Relaxed structures from a DFT study of interstitial Pt in Nb2O5 (C2/c)

They can include metastable forms and reference structures, such as a clean host or a free molecule. Learned potentials proposed many of the starting structures, and made any amorphous part.

A periodic cell (Nb20O50Pt, charge +3, atomic moments summing to 0.9 μB), relaxed in r2SCAN with forces of up to 0.12 eV/Å left:
71
Lattice="6.3972 -7.3394 0.0298 -7.8231 -2.4465 5.3619 -4.9713 -7.3394 -5.4214" pbc="T T T"
Nb -3.521 -11.017 -4.108
O -5.331 -6.864 -4.073
Nb -0.758 -13.528 -4.033
Nb -3.521 -6.311 -3.955
O -1.755 -15.061 -3.391
O -1.729 -10.142 -3.423
O 2.077 -11.891 -2.913
O -4.241 -9.485 -2.935
O -0.715 -12.488 -2.535
O -7.104 -10.097 -2.518
O -0.754 -7.581 -2.52
O -3.212 -11.853 -2.059
O 3.178 -9.425 -1.978
O -3.253 -6.943 -2.024
Nb -4.086 -13.433 -1.466
Nb -7.794 -8.573 -1.391
Nb -4.251 -8.554 -1.369
O -6.032 -7.811 -1.38
Nb -1.4 -10.962 -1.338
O 0.381 -10.209 -1.319
Nb 2.128 -6.084 -1.298
Nb -1.403 -6.026 -1.342
O 0.368 -5.305 -1.324
O -6.02 -12.742 -1.243
Nb 2.155 -10.9 -1.239
O -8.835 -11.85 -0.759
O -2.469 -14.334 -0.727
O -2.452 -9.426 -0.714
O 3.94 -6.985 -0.674
O -2.44 -4.513 -0.691
O -4.962 -5.206 -0.293
O -5.021 -14.95 -0.154
O -4.994 -10.085 -0.236
O 1.419 -7.644 -0.204
O 1.443 -2.733 -0.237
O -7.925 -14.414 0.113
O -1.429 -11.967 0.175
O -7.83 -9.507 0.173
O -1.409 -7.036 0.181
O -1.402 -2.159 0.23
O -10.373 -10.182 0.623
Pt -6.017 -13.423 0.684
O -3.881 -12.539 0.681
O -3.938 -7.712 0.667
O 2.439 -5.267 0.698
O -3.942 -2.833 0.671
Nb -8.586 -11.014 1.323
O -0.349 -9.357 1.337
Nb 1.422 -8.625 1.342
Nb -2.097 -8.549 1.326
O -6.756 -6.91 1.276
Nb -4.994 -6.175 1.253
Nb -2.085 -3.718 1.342
Nb -4.872 -10.887 1.385
Nb -8.529 -6.16 1.353
O -0.332 -4.454 1.398
O -6.76 -11.73 1.451
O -3.152 -10.116 2.012
O -9.596 -7.684 1.979
O -3.155 -5.266 1.978
O 0.691 -7.045 2.442
O -5.683 -4.623 2.414
O -5.724 -9.462 2.476
O -2.087 -7.593 2.869
O -8.512 -5.167 2.874
O -4.669 -6.981 3.343
O -4.667 -2.082 3.358
Nb -2.975 -6.06 3.917
Nb -5.691 -3.64 3.94
O -1.059 -10.229 4.039
Nb -2.826 -10.968 4.076

A periodic cell (Nb20O50Pt, charge +6, net moment 2 μB), relaxed in HSE06 with forces of up to 0.11 eV/Å left:
71
Lattice="6.3972 -7.3394 0.0298 -7.8231 -2.4465 5.3619 -4.9713 -7.3394 -5.4214" pbc="T T T"
Nb -3.464 -10.968 -4.094
O -5.317 -6.782 -4.09
Nb -0.79 -13.571 -4
Nb -3.494 -6.436 -3.947
O -1.711 -10.12 -3.403
O -1.762 -15.035 -3.346
O 2.058 -11.847 -2.977
O -4.206 -9.477 -2.907
O -0.742 -12.501 -2.58
O -7.127 -10.066 -2.62
O -0.786 -7.553 -2.622
O -3.225 -11.893 -2.084
O -3.29 -6.958 -2.057
O 3.122 -9.417 -1.968
Nb -4.079 -13.448 -1.471
Nb -7.816 -8.605 -1.412
Nb -4.275 -8.584 -1.364
O -6.058 -7.912 -1.383
Nb -1.446 -6.005 -1.381
Nb -1.468 -10.981 -1.348
O 0.371 -10.355 -1.338
O 0.353 -5.402 -1.31
O -6.06 -12.884 -1.21
Nb 2.104 -6.087 -1.204
Nb 2.154 -10.777 -1.084
O -8.803 -11.944 -0.757
O -2.537 -14.373 -0.734
O -2.458 -9.453 -0.732
O 4.001 -6.958 -0.671
O -2.468 -4.513 -0.701
O -4.987 -5.198 -0.262
O -4.965 -10.049 -0.183
O 1.48 -2.741 -0.2
O -5.01 -14.955 -0.083
O 1.49 -7.599 -0.109
O -1.661 -11.993 0.119
O -7.862 -9.573 0.085
O -1.477 -7.038 0.092
O -1.425 -2.135 0.135
O -7.684 -14.281 0.225
O -10.354 -10.215 0.57
O -3.971 -7.674 0.65
Pt -6.027 -13.493 0.665
O -4.238 -12.614 0.717
O 2.551 -5.207 0.663
O -3.98 -2.784 0.662
Nb -5.084 -6.19 1.194
Nb -8.54 -11.032 1.309
O -0.371 -9.265 1.291
Nb -2.125 -8.488 1.263
O -6.852 -6.842 1.262
Nb -8.603 -6.163 1.321
Nb -1.982 -3.62 1.261
O -6.722 -11.77 1.391
Nb 1.358 -8.59 1.415
O -0.287 -4.355 1.382
Nb -4.893 -10.732 1.458
O -3.095 -5.222 1.929
O -3.163 -10.102 1.993
O -9.692 -7.662 1.998
O -5.751 -9.44 2.547
O 0.668 -7.042 2.469
O -5.613 -4.686 2.456
O -2.129 -7.63 2.819
O -8.622 -5.141 2.765
O -4.686 -2.131 3.312
O -4.632 -7.003 3.365
Nb -3.046 -5.977 3.636
Nb -5.67 -3.686 3.933
Nb -2.819 -10.913 4.021
O -1.037 -10.34 3.999

A periodic cell (Nb20O50Pt, charge +5, net moment 1 μB), relaxed in HSE06 with forces of up to 0.16 eV/Å left:
71
Lattice="6.3972 -7.3394 0.0298 -7.8231 -2.4465 5.3619 -4.9713 -7.3394 -5.4214" pbc="T T T"
Nb -3.5 -10.977 -4.088
O -5.321 -6.78 -4.096
Nb -0.786 -13.547 -4.005
Nb -3.513 -6.383 -3.904
O -1.752 -15.036 -3.371
O -1.721 -10.113 -3.4
O 2.071 -11.863 -2.931
O -4.208 -9.473 -2.893
O -0.763 -12.501 -2.568
O -7.148 -10.064 -2.629
O -0.769 -7.575 -2.598
O -3.245 -11.89 -2.096
O 3.122 -9.4 -1.958
O -3.283 -6.959 -2.04
Nb -4.083 -13.461 -1.502
Nb -7.821 -8.596 -1.413
O -6.059 -7.915 -1.375
Nb -1.42 -6.01 -1.381
Nb -1.453 -10.969 -1.349
Nb 2.147 -10.893 -1.28
O 0.351 -10.338 -1.306
Nb -4.271 -8.587 -1.346
O 0.368 -5.393 -1.301
O -6.06 -12.88 -1.242
Nb 2.116 -6.1 -1.207
O -2.527 -14.37 -0.738
O -8.814 -11.935 -0.749
O -2.464 -9.44 -0.718
O 3.992 -6.952 -0.671
O -2.455 -4.527 -0.724
O -4.967 -10.062 -0.181
O -4.969 -5.182 -0.235
O 1.472 -2.719 -0.181
O -5.01 -14.941 -0.085
O 1.488 -7.604 -0.123
O -1.657 -11.989 0.109
O -7.867 -9.567 0.084
O -1.462 -7.036 0.105
O -1.425 -2.132 0.136
O -7.687 -14.28 0.22
Pt -6.026 -13.484 0.64
O -10.365 -10.174 0.601
O -3.961 -2.805 0.624
O -4.22 -12.619 0.74
O -3.968 -7.666 0.659
O 2.538 -5.198 0.666
Nb -5.066 -6.174 1.22
Nb -8.558 -11.028 1.313
O -0.361 -9.261 1.297
Nb -2.105 -8.489 1.271
O -6.835 -6.817 1.265
Nb -8.606 -6.168 1.321
Nb -2.051 -3.622 1.253
O -6.727 -11.77 1.375
Nb 1.415 -8.664 1.358
O -0.322 -4.332 1.362
Nb -4.885 -10.751 1.458
O -3.164 -10.097 1.987
O -9.614 -7.696 1.988
O -3.108 -5.232 1.953
O -5.751 -9.441 2.54
O 0.705 -7.061 2.457
O -5.623 -4.671 2.482
O -2.141 -7.63 2.829
O -8.627 -5.145 2.768
O -4.682 -2.126 3.313
O -4.639 -7.002 3.375
Nb -3.047 -5.989 3.68
Nb -2.839 -10.928 4.025
O -1.053 -10.334 3.994
Nb -5.686 -3.661 3.952

A periodic cell (Nb20O50Pt, charge +4), relaxed in HSE06 with forces of up to 0.39 eV/Å left:
71
Lattice="6.3972 -7.3394 0.0298 -7.8231 -2.4465 5.3619 -4.9713 -7.3394 -5.4214" pbc="T T T"
Nb -0.74 -13.57 -4.102
O -5.34 -6.791 -4.094
Nb -3.555 -11.101 -4.021
Nb -3.535 -6.16 -4.049
O -1.711 -15.057 -3.418
O -1.712 -10.17 -3.353
O 2.174 -11.984 -2.801
O -4.214 -9.556 -2.793
O -7.07 -10.129 -2.58
O -0.682 -12.611 -2.452
O -0.767 -7.645 -2.521
O -3.206 -11.89 -2.015
O 3.156 -9.46 -1.985
O -3.253 -7.022 -2.001
Nb -1.467 -10.794 -1.455
Nb -7.917 -8.8 -1.479
Nb -4.243 -13.406 -1.367
O -6.063 -7.83 -1.408
O 0.322 -5.444 -1.361
O -6.018 -12.782 -1.335
Nb 2.173 -10.963 -1.34
O 0.334 -10.345 -1.341
Nb -4.236 -8.546 -1.341
Nb -1.466 -6.142 -1.313
Nb 2.087 -6.087 -1.288
O -2.24 -14.305 -0.749
O -8.849 -11.906 -0.698
O -2.433 -9.418 -0.653
Pt -6.825 -6.12 -0.686
O -2.515 -4.587 -0.652
O 3.949 -6.98 -0.621
O -5.069 -5.281 -0.213
O -4.776 -14.934 -0.125
O -4.937 -10.029 -0.122
O 1.434 -7.615 -0.126
O 1.445 -2.737 -0.074
O -1.404 -11.957 0.104
O -7.845 -9.524 0.133
O -7.856 -14.394 0.179
O -1.477 -7.077 0.192
O -1.489 -2.172 0.15
O -3.906 -12.556 0.727
O -10.345 -10.135 0.685
O -3.965 -7.683 0.725
O 2.448 -5.249 0.73
O -3.989 -2.817 0.684
O -6.772 -6.718 1.197
Nb -2.124 -3.681 1.238
O -6.76 -11.667 1.333
Nb -8.554 -11.022 1.322
O -0.375 -4.385 1.327
Nb -4.994 -10.988 1.38
O -0.373 -9.24 1.385
Nb -2.149 -8.591 1.426
Nb 1.409 -8.613 1.352
Nb -8.731 -6.114 1.45
Nb -4.799 -6.161 1.506
O -9.565 -7.687 2.045
O -3.191 -5.232 1.984
O -3.149 -10.136 2.062
O -5.653 -9.512 2.577
O 0.778 -7.087 2.605
O -5.694 -4.644 2.587
O -2.188 -7.593 2.895
O -8.546 -5.19 2.922
O -4.699 -6.992 3.377
O -4.667 -2.139 3.392
Nb -2.872 -10.925 4.048
O -1.089 -10.322 4.098
Nb -2.84 -6.084 4.123
Nb -5.728 -3.721 4.098

A periodic cell (Nb20O50Pt, charge +3, net moment 1 μB), relaxed in HSE06 with forces of up to 0.13 eV/Å left:
71
Lattice="6.3972 -7.3394 0.0298 -7.8231 -2.4465 5.3619 -4.9713 -7.3394 -5.4214" pbc="T T T"
Nb -3.443 -10.983 -4.059
O -5.348 -6.798 -4.072
Nb -3.563 -6.149 -4.071
Nb -0.746 -13.535 -4.038
O -1.734 -15.039 -3.382
O -1.734 -10.121 -3.381
O 2.162 -11.969 -2.836
O -4.241 -9.54 -2.833
O -0.76 -12.512 -2.554
O -7.13 -10.062 -2.585
O -0.741 -7.611 -2.54
O -3.25 -11.897 -1.996
O 3.166 -9.446 -2.002
O -3.226 -7.008 -2.017
O -6.054 -12.825 -1.525
Nb -1.466 -6.02 -1.463
Nb -1.382 -11.017 -1.38
Nb 2.162 -10.98 -1.366
Nb -7.842 -8.54 -1.379
Nb -4.269 -8.52 -1.373
O -6.056 -7.892 -1.383
O 0.336 -5.44 -1.371
O 0.366 -10.326 -1.341
Nb 2.118 -6.112 -1.304
Nb -4.136 -13.393 -1.243
O -2.45 -14.328 -0.686
O -8.862 -11.896 -0.702
O -2.411 -9.418 -0.689
O 3.955 -6.993 -0.651
O -2.44 -4.538 -0.724
O -4.946 -5.163 -0.179
O -4.964 -14.938 -0.15
O -4.913 -10.038 -0.116
O 1.453 -7.591 -0.092
O 1.468 -2.695 -0.126
O -1.467 -11.942 0.143
O -7.855 -9.505 0.113
O -7.854 -14.394 0.158
O -1.395 -6.959 0.186
O -1.428 -2.139 0.161
O -10.346 -10.113 0.642
O -3.973 -12.574 0.661
O -3.923 -7.674 0.658
O 2.446 -5.222 0.705
O -3.946 -2.773 0.662
Nb -2.211 -8.762 1.198
O -6.785 -11.69 1.263
Nb -8.581 -10.995 1.311
Nb -5.03 -11.045 1.349
O -0.379 -9.22 1.338
O -6.758 -6.785 1.325
Nb -8.527 -6.119 1.336
Nb -4.965 -6.148 1.292
O -0.334 -4.351 1.278
Nb -2.201 -3.57 1.292
Nb 1.428 -8.606 1.383
O -3.149 -10.128 2.023
O -9.555 -7.663 1.982
Pt -1.106 -6.075 1.96
O -3.212 -5.185 1.974
O -5.64 -4.635 2.549
O -5.657 -9.54 2.569
O 0.799 -7.082 2.606
O -2.12 -7.585 2.735
O -8.559 -5.144 2.814
O -4.645 -7.019 3.393
O -4.654 -2.11 3.358
Nb -2.871 -10.954 4.04
O -1.083 -10.321 4.033
Nb -5.694 -3.616 4.007
Nb -3.033 -6.118 4.11

A periodic cell (Nb20O50Pt, charge +2), relaxed in HSE06 with forces of up to 0.18 eV/Å left:
71
Lattice="6.3972 -7.3394 0.0298 -7.8231 -2.4465 5.3619 -4.9713 -7.3394 -5.4214" pbc="T T T"
Nb -3.513 -10.997 -4.067
Nb -0.778 -13.518 -4.032
O -5.333 -6.785 -4.04
Nb -3.55 -6.233 -3.943
O -1.733 -15.025 -3.374
O -1.729 -10.104 -3.36
O -4.241 -9.535 -2.841
O -0.77 -12.496 -2.572
O 2.181 -12.093 -2.598
O -7.139 -10.041 -2.596
O -0.732 -7.587 -2.575
O -3.269 -11.916 -2.068
O -6.067 -12.629 -1.956
O 3.118 -9.461 -1.96
O -3.222 -7.049 -2.034
Nb -4.309 -13.372 -1.489
Nb -7.874 -8.512 -1.366
Nb -1.44 -10.974 -1.347
O 0.343 -10.373 -1.265
Nb -4.27 -8.553 -1.345
O -6.055 -7.911 -1.349
Nb -1.434 -6.059 -1.338
Nb 2.17 -6.042 -1.253
O 0.37 -5.456 -1.309
Nb 2.168 -10.964 -1.198
O -8.802 -11.887 -0.778
O -2.503 -14.347 -0.699
O -2.463 -9.467 -0.693
O 3.964 -6.998 -0.653
O -2.436 -4.582 -0.632
O -5.042 -14.964 -0.172
O -4.97 -10.072 -0.143
O 1.488 -7.634 -0.104
O -4.992 -5.199 -0.101
O 1.526 -2.694 -0.137
O -1.613 -11.992 0.124
O -7.88 -9.519 0.114
O -1.458 -7.082 0.129
O -7.803 -14.33 0.155
O -1.483 -2.2 0.162
Pt -6.066 -13.46 0.627
O -4.196 -12.629 0.696
O -10.384 -10.12 0.661
O -3.963 -7.704 0.67
O 2.481 -5.232 0.69
O -3.936 -2.838 0.718
O -0.292 -4.303 1.212
Nb -8.616 -10.998 1.315
O -0.362 -9.258 1.348
Nb -2.129 -8.574 1.317
Nb -8.566 -6.19 1.295
Nb -4.991 -6.199 1.345
O -6.803 -11.742 1.361
Nb 1.443 -8.638 1.366
O -6.814 -6.831 1.353
Nb -2.106 -3.755 1.41
Nb -4.927 -10.844 1.45
O -3.186 -10.134 1.993
O -9.606 -7.691 1.986
O -3.236 -5.259 1.996
O 0.751 -7.111 2.538
O -5.704 -4.654 2.534
O -5.723 -9.49 2.565
O -2.177 -7.636 2.824
O -8.638 -5.166 2.76
O -4.646 -7.013 3.408
O -4.666 -2.118 3.366
Nb -2.831 -5.998 3.923
Nb -5.691 -3.647 3.983
Nb -2.877 -11.021 4.073
O -1.09 -10.372 4.052

A periodic cell (Nb20O50Pt, charge +6, net moment 2 μB), relaxed in DD-RSH-CAM with forces of up to 0.15 eV/Å left:
71
Lattice="6.3972 -7.3394 0.0298 -7.8231 -2.4465 5.3619 -4.9713 -7.3394 -5.4214" pbc="T T T"
Nb -3.45 -10.967 -4.082
O -5.314 -6.75 -4.076
Nb -0.793 -13.584 -3.995
Nb -3.487 -6.429 -3.967
O -1.708 -10.116 -3.397
O -1.765 -15.031 -3.329
O 2.075 -11.828 -2.961
O -4.189 -9.496 -2.883
O -0.753 -12.495 -2.602
O -7.139 -10.062 -2.642
O -0.8 -7.547 -2.645
O -3.219 -11.91 -2.087
O -3.294 -6.968 -2.079
O 3.115 -9.426 -1.966
Nb -4.073 -13.454 -1.454
Nb -1.471 -10.991 -1.353
Nb -7.821 -8.62 -1.422
Nb -4.268 -8.584 -1.364
O -6.06 -7.956 -1.387
Nb -1.456 -6.013 -1.394
O 0.372 -10.395 -1.335
O 0.348 -5.447 -1.311
O -6.058 -12.901 -1.211
Nb 2.11 -6.086 -1.195
Nb 2.157 -10.769 -1.053
O -8.798 -11.963 -0.752
O -2.539 -14.388 -0.733
O -2.461 -9.469 -0.727
O 4.009 -6.965 -0.657
O -2.471 -4.516 -0.697
O -4.951 -10.029 -0.152
O -4.973 -5.186 -0.23
O 1.502 -2.74 -0.178
O -5.007 -14.945 -0.072
O 1.511 -7.584 -0.08
O -1.671 -12.006 0.098
O -7.884 -9.586 0.065
O -1.51 -7.05 0.061
O -1.443 -2.139 0.113
O -7.682 -14.298 0.221
O -10.362 -10.21 0.561
O -3.978 -7.663 0.64
Pt -6.008 -13.463 0.658
O -4.224 -12.599 0.711
O 2.562 -5.202 0.661
O -3.988 -2.765 0.663
Nb -5.088 -6.19 1.203
Nb -1.973 -3.61 1.248
Nb -8.54 -11.029 1.301
O -0.378 -9.22 1.288
Nb -2.141 -8.487 1.252
O -6.858 -6.811 1.258
Nb -8.613 -6.158 1.313
O -6.727 -11.739 1.374
Nb 1.351 -8.572 1.429
O -0.28 -4.32 1.374
Nb -4.899 -10.736 1.462
O -3.085 -5.207 1.933
O -3.172 -10.09 2.003
O -9.701 -7.654 1.999
O 0.677 -7.046 2.495
O -5.594 -4.703 2.481
O -5.721 -9.447 2.577
O -8.642 -5.137 2.743
O -2.142 -7.612 2.788
O -4.694 -2.146 3.306
O -4.621 -7.005 3.364
Nb -3.041 -5.968 3.616
Nb -5.67 -3.697 3.941
Nb -2.829 -10.916 4.008
O -1.041 -10.384 3.996

A periodic cell (Nb20O50Pt, charge +5, net moment 1 μB), relaxed in DD-RSH-CAM with forces of up to 0.26 eV/Å left:
71
Lattice="6.3972 -7.3394 0.0298 -7.8231 -2.4465 5.3619 -4.9713 -7.3394 -5.4214" pbc="T T T"
Nb -3.492 -10.98 -4.072
O -5.331 -6.748 -4.082
Nb -0.8 -13.575 -3.992
Nb -3.517 -6.36 -3.921
O -1.758 -15.047 -3.351
O -1.72 -10.114 -3.389
O 2.099 -11.842 -2.923
O -4.191 -9.492 -2.869
O -7.163 -10.061 -2.657
O -0.778 -12.505 -2.587
O -0.783 -7.571 -2.613
O -3.249 -11.916 -2.097
O -3.289 -6.963 -2.061
O 3.118 -9.402 -1.961
Nb -4.081 -13.481 -1.486
Nb -1.463 -10.985 -1.356
Nb -7.828 -8.619 -1.417
O -6.064 -7.963 -1.379
Nb -1.428 -6.018 -1.394
Nb 2.147 -10.895 -1.279
O 0.344 -10.38 -1.304
Nb -4.263 -8.584 -1.348
O 0.367 -5.435 -1.297
O -6.06 -12.896 -1.225
Nb 2.128 -6.092 -1.193
O -2.521 -14.39 -0.738
O -8.801 -11.964 -0.738
O -2.467 -9.456 -0.712
O 4.003 -6.956 -0.656
O -2.455 -4.532 -0.727
O -4.953 -10.039 -0.154
O -4.956 -5.171 -0.214
O 1.493 -2.718 -0.152
O -4.997 -14.926 -0.066
O 1.513 -7.587 -0.094
O -1.673 -12.004 0.089
O -7.888 -9.588 0.068
O -1.49 -7.047 0.078
O -1.437 -2.127 0.107
O -7.683 -14.293 0.227
O -10.373 -10.163 0.599
O -3.974 -7.651 0.648
O -3.965 -2.789 0.612
Pt -6.011 -13.451 0.66
O -4.215 -12.602 0.735
O 2.55 -5.195 0.67
Nb -5.069 -6.17 1.222
Nb -2.047 -3.599 1.225
Nb -8.567 -11.027 1.314
O -0.369 -9.223 1.29
Nb -2.118 -8.485 1.259
O -6.838 -6.788 1.263
Nb -8.609 -6.164 1.314
O -0.323 -4.293 1.346
O -6.736 -11.727 1.377
Nb 1.41 -8.662 1.362
Nb -4.898 -10.745 1.465
O -3.101 -5.212 1.94
O -3.175 -10.078 1.994
O -9.609 -7.689 1.99
O 0.716 -7.079 2.484
O -5.602 -4.688 2.508
O -5.721 -9.434 2.57
O -8.644 -5.136 2.743
O -2.149 -7.61 2.802
O -4.689 -2.15 3.307
O -4.616 -6.999 3.378
Nb -3.032 -5.967 3.639
Nb -2.847 -10.926 4.005
O -1.053 -10.377 3.986
Nb -5.684 -3.678 3.966

A periodic cell (Nb20O50Pt, charge +4), relaxed in DD-RSH-CAM:
71
Lattice="6.3972 -7.3394 0.0298 -7.8231 -2.4465 5.3619 -4.9713 -7.3394 -5.4214" pbc="T T T"
Nb -0.742 -13.563 -4.101
O -5.337 -6.75 -4.098
Nb -3.551 -11.094 -4.01
Nb -3.529 -6.152 -4.041
O -1.705 -15.049 -3.418
O -1.709 -10.162 -3.343
O 2.187 -11.991 -2.78
O -4.205 -9.56 -2.769
O -7.089 -10.117 -2.608
O -0.692 -12.622 -2.456
O -0.78 -7.633 -2.548
O -3.212 -11.899 -2.022
O 3.151 -9.473 -1.99
O -3.25 -7.033 -2.007
Nb -1.471 -10.797 -1.462
Nb -7.919 -8.803 -1.49
Nb -4.245 -13.41 -1.36
O -6.06 -7.851 -1.397
O -6.021 -12.818 -1.339
Nb 2.174 -10.971 -1.335
O 0.331 -10.373 -1.348
Nb -4.233 -8.546 -1.333
Nb -1.47 -6.148 -1.323
Nb 2.093 -6.092 -1.277
O 0.325 -5.485 -1.347
O -2.23 -14.317 -0.749
O -8.848 -11.921 -0.693
Pt -6.818 -6.129 -0.694
O -2.433 -9.428 -0.647
O 3.954 -6.992 -0.609
O -2.518 -4.597 -0.645
O -5.074 -5.283 -0.203
O -4.761 -14.921 -0.101
O -4.921 -10.015 -0.095
O 1.452 -7.606 -0.1
O 1.467 -2.726 -0.046
O -1.413 -11.975 0.077
O -7.86 -9.541 0.104
O -1.506 -2.186 0.126
O -7.873 -14.404 0.153
O -1.491 -7.085 0.165
O -3.905 -12.544 0.723
O -10.345 -10.121 0.679
O -3.959 -7.668 0.723
O 2.448 -5.237 0.732
O -3.994 -2.809 0.676
O -6.775 -6.691 1.189
Nb -2.127 -3.676 1.224
O -6.759 -11.626 1.333
Nb -8.556 -11.013 1.311
O -0.374 -4.346 1.327
Nb -4.992 -10.978 1.392
O -0.371 -9.198 1.39
Nb -2.152 -8.583 1.418
Nb 1.417 -8.607 1.36
Nb -8.739 -6.106 1.441
Nb -4.795 -6.157 1.508
O -3.197 -5.222 1.978
O -3.148 -10.121 2.072
O -9.566 -7.673 2.052
O -5.637 -9.524 2.606
O 0.796 -7.095 2.63
O -5.681 -4.657 2.614
O -2.201 -7.581 2.87
O -8.562 -5.179 2.898
O -4.703 -7.005 3.367
O -4.665 -2.15 3.386
Nb -2.878 -10.931 4.042
O -1.092 -10.367 4.102
Nb -2.848 -6.092 4.114
Nb -5.722 -3.726 4.106

A periodic cell (Nb20O50Pt, charge +3, net moment 1 μB), relaxed in DD-RSH-CAM with forces of up to 0.24 eV/Å left:
71
Lattice="6.3972 -7.3394 0.0298 -7.8231 -2.4465 5.3619 -4.9713 -7.3394 -5.4214" pbc="T T T"
O -5.347 -6.76 -4.07
Nb -3.557 -6.143 -4.061
Nb -0.749 -13.528 -4.046
Nb -3.448 -10.986 -4.049
O -1.735 -15.025 -3.376
O -1.741 -10.113 -3.377
O 2.179 -11.978 -2.814
O -4.227 -9.553 -2.809
O -0.776 -12.504 -2.576
O -7.148 -10.048 -2.61
O -0.759 -7.601 -2.564
O -3.251 -11.914 -2
O 3.166 -9.454 -2.008
O -3.227 -7.019 -2.017
O -6.049 -12.861 -1.541
Nb -1.469 -6.026 -1.465
Nb -1.388 -11.024 -1.389
Nb 2.169 -10.985 -1.359
Nb -7.849 -8.547 -1.386
Nb -4.266 -8.527 -1.365
O -6.058 -7.931 -1.382
O 0.338 -5.478 -1.37
O 0.366 -10.368 -1.343
Nb 2.125 -6.118 -1.295
Nb -4.131 -13.404 -1.239
O -2.452 -14.337 -0.683
O -8.86 -11.911 -0.696
O -2.408 -9.425 -0.68
O -2.438 -4.545 -0.721
O 3.959 -7.003 -0.645
O -4.927 -5.154 -0.155
O -4.947 -14.929 -0.123
O -4.898 -10.028 -0.093
O 1.467 -7.58 -0.07
O 1.478 -2.692 -0.1
O -7.865 -14.401 0.135
O -1.482 -11.952 0.119
O -7.877 -9.516 0.09
O -1.443 -2.146 0.136
O -1.409 -6.958 0.173
O -10.35 -10.104 0.639
O -3.976 -12.565 0.653
O -3.923 -7.665 0.654
O 2.447 -5.211 0.7
O -3.949 -2.757 0.658
Nb -2.214 -8.755 1.191
O -6.785 -11.647 1.269
Nb -8.59 -10.992 1.305
O -0.381 -9.185 1.334
O -6.754 -6.744 1.324
Nb -8.531 -6.114 1.327
Nb -4.957 -6.141 1.301
O -0.346 -4.336 1.293
Nb -2.208 -3.555 1.28
Nb -5.024 -11.038 1.355
Nb 1.428 -8.595 1.393
Pt -1.112 -6.078 1.95
O -3.144 -10.114 2.026
O -9.55 -7.654 1.991
O -3.197 -5.175 1.973
O -5.64 -9.547 2.592
O 0.8 -7.086 2.623
O -5.618 -4.646 2.574
O -2.13 -7.573 2.71
O -8.574 -5.133 2.788
O -4.639 -7.027 3.391
O -4.66 -2.12 3.353
Nb -2.874 -10.956 4.027
O -1.08 -10.361 4.033
Nb -5.688 -3.625 4.018
Nb -3.035 -6.123 4.101

A periodic cell (Nb20O50Pt, charge +2), relaxed in DD-RSH-CAM with forces of up to 0.16 eV/Å left:
71
Lattice="6.3972 -7.3394 0.0298 -7.8231 -2.4465 5.3619 -4.9713 -7.3394 -5.4214" pbc="T T T"
Nb -3.516 -10.993 -4.057
Nb -0.78 -13.513 -4.041
O -5.33 -6.75 -4.037
Nb -3.548 -6.228 -3.935
O -1.725 -15.016 -3.371
O -1.737 -10.095 -3.358
O -4.225 -9.545 -2.819
O -0.789 -12.49 -2.596
O 2.196 -12.109 -2.573
O -7.154 -10.052 -2.619
O -0.744 -7.577 -2.598
O -3.268 -11.931 -2.078
O 3.12 -9.469 -1.962
O -3.226 -7.059 -2.044
O -6.042 -12.729 -1.905
Nb -4.28 -13.393 -1.475
Nb -1.448 -10.984 -1.355
Nb -7.88 -8.532 -1.377
O -6.062 -7.953 -1.358
Nb -1.437 -6.063 -1.351
O 0.336 -10.412 -1.276
Nb -4.27 -8.559 -1.34
O 0.367 -5.483 -1.3
Nb 2.167 -10.971 -1.207
Nb 2.171 -6.046 -1.248
O -8.807 -11.901 -0.777
O -2.499 -14.37 -0.684
O -2.467 -9.484 -0.691
O 3.968 -6.998 -0.649
O -2.429 -4.585 -0.635
O -5.042 -14.933 -0.13
O -4.962 -10.051 -0.119
O 1.502 -7.618 -0.083
O -4.967 -5.181 -0.073
O 1.525 -2.684 -0.11
O -7.805 -14.322 0.143
O -1.624 -12.009 0.099
O -7.895 -9.538 0.087
O -1.481 -7.092 0.099
O -1.491 -2.195 0.13
Pt -6.079 -13.43 0.653
O -4.201 -12.603 0.704
O -10.385 -10.106 0.656
O -3.966 -7.691 0.658
O 2.483 -5.22 0.682
O -3.941 -2.819 0.7
Nb -8.622 -11 1.311
O -0.361 -9.22 1.338
Nb -2.136 -8.571 1.301
Nb -8.557 -6.185 1.294
O -0.31 -4.268 1.256
O -6.81 -11.705 1.362
Nb 1.442 -8.629 1.369
O -6.802 -6.793 1.357
Nb -4.972 -6.19 1.355
Nb -2.123 -3.724 1.368
Nb -4.926 -10.846 1.452
O -3.192 -10.122 1.995
O -9.6 -7.68 1.989
O -3.217 -5.245 2.006
O -5.703 -9.5 2.592
O 0.776 -7.129 2.563
O -5.687 -4.662 2.556
O -8.646 -5.153 2.737
O -2.203 -7.635 2.794
O -4.647 -7.02 3.401
O -4.667 -2.134 3.354
Nb -2.837 -6.008 3.924
O -1.088 -10.403 4.04
Nb -5.688 -3.656 3.992
Nb -2.882 -11.015 4.052
